Computed values

AgZn3 in P-6m2
functional: HSE06
volume: 15.6 Å3/atom

AgF8ScSr2 in I4/mmm
functional: r2SCAN+D3(BJ)-ATM
remark: doubtful
directional harmonic mean hole mass ⟨1/mh*⟩⁻¹: 6.491 m₀

Al3CaRu2 in P4/mmm
functional: PET-OMAD-S (machine-learned potential)
volume: 16.1 Å3/atom

NiO in P3m1
functional: PBEsol
remark: without LO-TO splitting
ω_max(Γ): 477 1/cm
experiment: NiO (R-3m): highest zone-centre phonon = 398.6 cm⁻¹ (295 K, infrared reflectivity)

Cl4InK2Rb in P2/m, (001) in-plane biaxial strain of -0.75%
functional: HISS
computed smallest direct gap: 4.682 eV

Al3CuIr in I4mm
functional: r2SCAN
computed band gap Eg: 0.00 eV

La2SiZn in Fm-3m, cell parameters taken from La2AgSi
functional: PBEsol
density of states within about 0.2 eV of the Fermi energy: 0.689 states/eV per atom
average band velocity magnitude at EF: 3.635 10⁵ m/s
polarization-averaged intraband plasma energy: 3.707 eV
product of resistivity and electron mean free path, averaged over directions: 18.79 10⁻¹⁶ Ω m²

Ag2AuZn in P4/mmm, cell parameters taken from AuCu2Zn
functional: revTPSS
computed band gap Eg: 0.00 eV